According to PET-OMat-S (machine-learned potential), AlGa₂In₂Sb₅ in R3m, no. 160 (remark: without LO-TO splitting) has a highest phonon wavenumber at q = 0 (without LO–TO splitting) of 302 cm^-1.
According to MACE-MPA-0 (machine-learned potential), β-NaFeO2-type lithium indium sulfide (remark: without LO-TO splitting) has a highest phonon wavenumber at q = 0 (without LO–TO splitting) of 371 cm^-1. In experiments on it, the highest zone-centre phonon is 400.4 cm⁻¹ (single crystal, polarized infrared reflectivity fit).